Ba3In4O9 (space group R32) / PBEsol / direction-averaged optical dielectric constant: 4.834 / directionally averaged long-wavelength refractive index: 2.199 / n_e − n_o: 0.045
NaK3S2 (sodium potassium sulfide) (space group P-4m2) / PBEsol / hole effective mass m_h* harmonically averaged over directions: 3.099 mₑ / arithmetic mean of the Voigt and Reuss shear moduli: 8.68 GPa / VRH Young's modulus: 23.04 GPa / C11: 34.34 GPa / C12: 19.06 GPa
delafossite PdCoO2 (space group R-3m), +3.6% shear strain between [11-20] and [1-100] / r2SCAN / ρ(300 K): 4.9 μΩ-cm [experimental value: PdCoO2 (delafossite 3R, R-3m): resistivity = 3.1 μΩ cm (in the basal plane, 295 K, four-wire transport on focused-ion-beam-patterned crystal)]
Li3ScAs2 (lithium scandium arsenide) (space group P-3m1) / r2SCAN / C44: 52.11 GPa / VRH Poisson's ratio: 0.174 / longitudinal sound speed in the polycrystalline material: 5.867 km/s / aggregate shear-wave velocity V_S: 3.684 km/s / θ_D from the mean sound velocity: 479.7 K
CoNiP (cobalt nickel phosphide) (space group P4/nmm) / N12 / electronic DOS in a window of about ±0.2 eV centered on the Fermi energy: 0.238 states/eV per atom / arithmetic mean of the Voigt and Reuss shear moduli: 87.94 GPa / VRH Young's modulus: 235.7 GPa / C11: 334.7 GPa / C12: 192.1 GPa / C13: 173.9 GPa
Ra2AuInO4 (radium gold indium oxide) (space group P4/mmm), (110) biaxial strain, ε = -0.75% / r2SCAN+D3(BJ) / strain energy E_s: 1.319 meV/atom / average of the two in-plane principal stresses (tension taken as positive): -1.513 GPa
Sn3S4Se2 (space group Cm) / PET-OMAD-S+D3(BJ) (machine-learned potential) / arithmetic mean of the Voigt and Reuss shear moduli: 23.71 GPa / VRH Young's modulus: 60.08 GPa / VRH Poisson's ratio: 0.267
Sr2SiSe5 (space group Cm), using the Ba2SiSe5 cell parameters / r2SCAN / lowest ω_opt(Γ) (< 0 if imaginary): 34.99 1/cm
intermetallic ZrMoZn4 (space group F-43m), (111) biaxial strain, ε = +0.5% / PET-OMat-S (machine-learned potential) / lowest ω_opt(Γ) (< 0 if imaginary): 78.94 1/cm
SrPdH4 (strontium palladium hydride) (space group Immm), +3% shear deformation between [001] and [100] / r2SCAN / strain energy E_s: 0.343 meV/atom / shear stress σ_s: 0.297 GPa
Cu3Sc2AlO6 (space group C2/m) / LDA / formation enthalpy: -2.53 eV atom⁻¹
RbAuClF2 (space group C2/m) / r2SCAN / highest Gamma-point phonon wavenumber of the calculated cell: 584.5 1/cm
Y2In2GaN5 (yttrium indium gallium nitride) (space group R-3m) / r2SCAN / lowest ω_opt(Γ) (< 0 if imaginary): 54.36 1/cm / direction-averaged optical dielectric constant: 8.297 / directionally averaged long-wavelength refractive index: 2.881
NbMoSe3Te (space group P3m1), (0001) biaxial strain, ε = -2% / r2SCAN+D3(BJ) / mean atomic volume: 21.7 Å³ per atom
wolframite-type gallium orthoniobate / PBEsol / formation enthalpy: -2.44 eV atom⁻¹
intermetallic CaIrCuZn (space group R3m) / HSE06 / calculated bandgap: 0.00 eV